PBEsol run on L21 TaCo2Al finished: density of electronic states g(E) within roughly 0.2 eV on either side of the Fermi level = 0.435 states/eV per atom, avg. Fermi velocity vF = 2.928 10⁵ m/s, near-EF spin polarization = 17.19 %, maximum atom-resolved spin moment = 0.994 μB [experiment: ordered moment = 0.75 μB (for Co)]
PBEsol run on tetragonal ScHfCu (I4mm), (110) surface, 4.4 Å thick layer finished: density of electronic states g(E) within roughly 0.2 eV on either side of the Fermi level = 1.053 states/eV per atom
optB88-vdW run on hexagonal Hf4InGaN2 (P-6m2), (11-20) surface, 8.0 Å thick layer (remark: doubtful) finished: density of electronic states g(E) within roughly 0.2 eV on either side of the Fermi level = 0.536 states/eV per atom
AM05 run on monoclinic Mg3Y4Ru2 (P2/m), (110) surface, 13.6 Å thick layer finished: density of electronic states g(E) within roughly 0.2 eV on either side of the Fermi level = 0.792 states/eV per atom